Simulation summary

Compound & Symmetry & Case & measured & Functional & Remark & Result \\
\hline
Bi2GaSbTe6 & #8 & - & - & r2SCAN+rVV10 & - & V/N 33 A^3/atom \\
BeSiN2 & P3m1 & - & BeSiN2 (Pna21): volume 8.36 Å³/atom (diffraction) & r2SCAN meta-GGA & - & V/N 8 A^3/atom \\
YTiAu6 & #1 & P1 ordered phase, 50% dissimilar pairs & - & r2SCAN meta-GGA & - & ΔEf -0.5 eV per atom \\
CsSmO2 & #166 & - & - & MACE-MPA-0 (machine-learned potential) & without LO-TO splitting & highest optical phonon frequency at Γ 422 cm-1 \\
TaNi2B4 & #71 & at a pressure of 4.5 GPa & - & r2SCAN+rVV10 & - & V/N 8 A^3/atom \\
EuCoRh4P2 & #71 & - & - & HSE06 hybrid DFT & doubtful: it includes the strain energy of another functional's geometry & ΔEf -0.8 eV per atom \\
In4Al2PAs5 & P3m1 & - & - & GAM & - & V/N 28 A^3/atom \\
K3Cl2Br & P-3m1 & - & - & DFT (PBEsol) & - & static dielectric constant ε0 5 \\
MgLa2NiIn & #123 & +4.5% [110]/[001] shear strain & - & HSE12s & - & DOS within ~0.2 eV of EF 0.638 states/eV per atom; strain energy Es 4.464 meV per atom; shearing stress 1.102 GPa \\
BaIrO2 & #63 & - & - & r2SCAN meta-GGA & - & largest O–ligand distance in the first coordination shell 2.029 angstrom \\
CsTaF3 & P63/mmc & - & - & DFT (PBEsol) & doubtful: differences from other cells or methods may come from unequal k-meshes, smearings or other settings & DOS within ~0.2 eV of EF 0.164 states/eV per atom \\
CSe2 & P42/mnm & started as P41212 & - & r2SCAN+rVV10 & - & ΔEf 0.7 eV per atom \\
2H-tungsten diselenide & - & - & - & r2SCAN meta-GGA & - & CBM effective mass 0.51 m_e \\
TiSn3S6Se2 & #5 & - & - & HSE03 & - & calculated smallest direct gap 0.790 eV \\
Ag2Cr3TaS8 & R-3m & spins parallel & - & DFT-LDA & - & V/N 18 A^3/atom \\
Ga5Al3Sb6As2 & Cm & - & - & PET-OMat-S (machine-learned potential) & - & Debye temperature from elastic constants 271.7 K \\
TiNbAs & #129 & - & - & r2SCAN meta-GGA & - & ΔEf -0.5 eV per atom \\
Fe2PdMn6 & #12 & -0.8% (001) biaxial strain & - & r2SCAN meta-GGA & not the ground state; doubtful & calculated energy band gap 0.0 eV \\
ordered Mg0.5Cd0.25Zn0.25S & #8 & - & - & r2SCAN meta-GGA & - & d_min(Mg–first shell) 2.425 angstrom; largest Mg–ligand distance in the first coordination shell 2.455 angstrom \\
ScNbMn4 & #123 & - & - & PET-OMat-S (machine-learned potential) & without LO-TO splitting & highest optical phonon frequency at Γ 290 cm-1 \\
Cd3Be5S4Se4 & #156 & at a pressure of 4 GPa & - & HSE06 hybrid DFT & - & calculated smallest direct gap 1.612 eV; orientationally averaged effective hole mass (harmonic average) 0.427 m_e \\
C10HgMn2O10 & #2 & - & - & r2SCAN meta-GGA & - & orientationally averaged effective hole mass (harmonic average) 3.782 m_e \\
ordered SnSe1.25S0.75 & #6 & - & - & rVV10 & - & lowest ω_opt(Γ) (< 0 if imaginary) 23.95 cm-1 \\
Y3Ni2AgAl3 & #189 & - & - & DFT (PBEsol) & - & DOS within ~0.2 eV of EF 0.708 states/eV per atom \\